DFT (PBEsol) run on Ru4RhPt3 (space group P4mm) finished: volume = 14.0 Å³/atom
DFT (r2SCAN) run on SrInAlTe4 (space group P4/nbm) finished: volume = 35.8 Å³/atom
EAM (force field) run on Co4Cu3PtNi6 (space group P1) finished: volume = 11.3 Å³/atom
r2SCAN-L run on HfZr2Ga2 (space group P4/mbm) finished: volume = 19.6 Å³/atom
DFT (PBEsol) run on Pd5Ag3 (space group Amm2) finished: volume = 15.3 Å³/atom
revM06 run on MgGaAlSe2S2 (space group C2) finished: volume = 23.5 Å³/atom
hybrid DFT (HSE06) run on ZnCd3Si4As8 (space group C2) finished: volume = 23.4 Å³/atom
MACE-MPA-0 (machine-learned potential) run on NpPd3 (space group P63/mmc) finished: volume = 17.9 Å³/atom; vs observed: NpPd3 (Pm-3m): volume = 17.17 Å³/atom (diffraction)
DFT (r2SCAN) run on TaNb3Ni8Cu4 (space group Fmm2) finished: volume = 12.4 Å³/atom
DFT (PBEsol) run on Heusler MgNi2In finished: volume = 14.2 Å³/atom
PET-OMat-S (machine-learned potential) run on silver antimony telluride (space group C2/m) finished: volume = 28.6 Å³/atom; vs observed: AgSbTe2 (P4/mmm): volume = 27.91 Å³/atom (293 K, diffraction)
rVV10 run on Bi2SSe2 (space group C2/m) finished: volume = 28.8 Å³/atom
DFT (r2SCAN) run on Sc2CuS (space group Cmcm) finished: volume = 17.7 Å³/atom
r2SCAN+rVV10 run on InBiSb (space group P63/mmc) finished: volume = 29.2 Å³/atom
SevenNet-0 (machine-learned potential) run on CuPt-ordered Ga2PAs finished: volume = 22.2 Å³/atom
MACE-MPA-0 (machine-learned potential) run on YLuO3 (space group R-3) finished: volume = 14.2 Å³/atom